Simulation summary

- AgCu2O4 [C2/m, No. 12]: r2SCANh mass density 6.14 g/cc, energy above the convex hull of competing phases 158 meV atom⁻¹
- diindium selenide [P-3m1, No. 164]: r2SCAN+D4 compression modulus 34 GPa
- CaIn2P2 [P63/mmc, No. 194]: HSE06+D3 calculated bandgap energy 1.27 eV
- BaSi2O5 [Pnma]: HSE calculated bandgap energy 6.67 eV
- CaMg2Zr3N6 [P-3m1, No. 164], (01-14) surface: r²SCAN surface energy 1.17 J/m²
- La4SnO4Cl2 [I4/mmm, No. 139]: r2SCAN+rVV10 total magnetic moment per atom 0.00 Bohr magnetons per atom
- CdZnTe2 [I-42d, No. 122], (001) surface: r2SCAN+rVV10 surface energy 0.50 J/m²
- Y3Cd2Ga4Si2 [P-3m1, No. 164]: r²SCAN total magnetic moment per atom 0.00 Bohr magnetons per atom
- Mg3ZnInGa7Te16 [P-4]: r²SCAN G-modulus 17 GPa, tensile modulus 43 GPa
- Cu4In4PTe7 [F-43m, No. 216], (100) surface: r²SCAN surface energy 0.48 J/m²
- skutterudite PrOs4As12, H_i defect: r²SCAN (remark: 4f moments left out) H–host binding energy for a single guest atom -0.16 eV, volume change on inserting one H atom 3.5 Å³, Δμ_tot of the cell upon incorporation of a single H atom 0.00 μB
- defect chalcopyrite zinc aluminum telluride, (101) surface: r2SCAN+rVV10 surface energy 0.59 J/m²
- Sc3Ta3Ru8Sn2 [Pm-3m, No. 221], (110) surface: r2SCAN+rVV10 surface energy 2.56 J/m²
- Tc5CoGe2 [Amm2, No. 38], (001) surface, slab: large: r²SCAN r²SCAN adsorption energy of N -1.45 eV, r²SCAN adsorption energy of O -0.98 eV, nitrogen adsorption energy minus oxygen adsorption energy with the r2SCAN meta-GGA functional -0.47 eV
- Ba4Lu3HO7I2 [I4mm, No. 107]: an estimate of Ce³⁺'s light (PBEsol ΔSCF and a learned potential's force constants) estimated Stokes shift for trivalent cerium 0.27 eV, est. emission FWHM per band (Ce³⁺ doublet, 300 K) 258 meV
- CaCd5As2Cl6 [P-3m1, No. 164]: r2SCAN+rVV10 formation energy -1.26 eV/atom
- Hf4Ag2AlN2 [P63/mmc]: r²SCAN total magnetic moment per atom 0.00 Bohr magnetons per atom
- IrTe2 [P-3m1], (0001) surface, slab: large: r²SCAN CH3 adsorption energy (r2SCAN) 0.79 eV
- Na6Bi2O [C2/c, No. 15]: r2SCAN+rVV10 formation energy -0.74 eV/atom
- Fe4ZnGa [C2/m, No. 12]: r²SCAN compression modulus 161 GPa
- Hf2ZrSi2 [P4/mbm, No. 127], (301) surface: r²SCAN surface energy 2.24 J/m²
- BaSr3Ti2Ge2O12 [P4/mmm, No. 123]: HSE calculated bandgap energy 2.95 eV
- Li4CuGa2SbS8 [P-42m, No. 111]: HSE06 with spin-orbit coupling calculated bandgap energy 1.78 eV
- Ir3Ge7-type trimolybdenum heptaantimonide, non-spin-polarized: r²SCAN average volume per atom 22.3 Å³ per atom